formula, space group, theory, volume [Å3/atom], observed
cubic PbMgO₃, Pm3̄m, MACE-MPA-0 (machine-learned potential), 14.6, -
forsterite (Mg₂SiO₄), -, rigid-ion Morse (force field), 10.6, volume = 10.37 Å³/atom (diffraction)